First-principles data

As measured, LaPO4 (P21/c) has a Young's modulus of 133 GPa (polycrystal). As measured, LaPO4 (monazite, P21/c) has a shear modulus of 52 GPa, a Poisson's ratio of 0.28, a density of 5.08 g/cm³ (calculated from cell) and a bulk modulus of 99 GPa. Within r²SCAN, zircon-type lanthanum orthophosphate is found to have a modulus of rigidity of 36.0 GPa, an elastic modulus (E) of 98.4 GPa, a Poisson's ratio of 0.37, a volumetric mass density of 4.69 g/cm^3, a bulk modulus under hydrostatic loading of 118 GPa and a universal anisotropy index A^U of 12. Ba2MgP2 in Ibam was studied in HSE06, where its theoretical E<sub>gap</sub> equals 1.26 eV. As<sub>3</sub>Ga<sub>3</sub>Ti<sub>10</sub> in P-62m was studied in r²SCAN, where its As quadrupolar coupling constant C<sub>Q</sub> (absolute value) equals 52.4 MHz and its highest ν<sub>NQR</sub>(As) equals 28.8 MHz. B<sub>4</sub>Co<sub>5</sub>Y<sub>2</sub> in Fmmm was studied in r²SCAN, where its 4d-projected electron count per Y site in the occupied bands equals 2.1, its occupied Y 4d band center relative to the Fermi level equals -3.24 eV, its 3d-projected electron count per Co site in the occupied bands equals 7.8, its occupied Co 3d band center relative to the Fermi level equals -2.41 eV, its 2p-projected electron count per B site in the occupied bands equals 2.6 and its occupied B 2p band center relative to the Fermi level equals -3.98 eV. Within r²SCAN, NaLiSb2S4 in C2 is found to have a 5s-projected electron count per Sb site in the occupied bands of 1.8, an occupied Sb 5s band center relative to the valence band maximum of -8.72 eV, a 5p-projected electron count per Sb site in the occupied bands of 2.4, a 3p-projected electron count per S site in the occupied bands of 4.8 and an occupied S 3p band center relative to the valence band maximum of -2.90 eV. Ag3TaF8 in C222 was studied in r²SCAN+rVV10, where its m<sub>h</sub>* (∥ a) equals 3.1 m_0 and its hole effective mass along [001] equals 11 m_0. Within r²SCAN+rVV10, Rb3NaTe2 in Ibam is found to have an average volume of rubidium atoms by Bader partitioning of 33.0 Å3, an average volume of sodium atoms by Bader partitioning of 11.3 Å3 and an average volume of tellurium atoms by Bader partitioning of 69.3 Å3. Bi<sub>2</sub>CaO<sub>5</sub> in C2/c was studied in r²SCAN, where its mean net atomic charge of Ca from Bader analysis equals 1.61 e, its mean net atomic charge of Bi from Bader analysis equals 2.23 e and its mean net atomic charge of O from Bader analysis equals -1.22 e.